1T-PtS2 (P-3m1); HSEsol (remark: without LO-TO splitting); highest Γ-point phonon frequency: 354 cm-1 [measured: PtS2 (P-3m1): highest zone-centre phonon = 343 cm⁻¹ (film, Raman)]
Na5Al3F14 (P4/mnc); vdW-DF3-opt2; atomic volume: 11.6 Å³/atom [measured: volume = 11.63 Å³/atom (diffraction)]
rock-salt CaSe (Fm-3m); HSE06 hybrid DFT (remark: without LO-TO splitting); highest Γ-point phonon frequency: 177 cm-1 [measured: highest zone-centre phonon = 168 cm⁻¹ (single crystal, infrared reflection)]
beta-HfB2O5; r2SCAN meta-GGA; calculated minimum vertical gap between the valence and conduction bands: 5.14 eV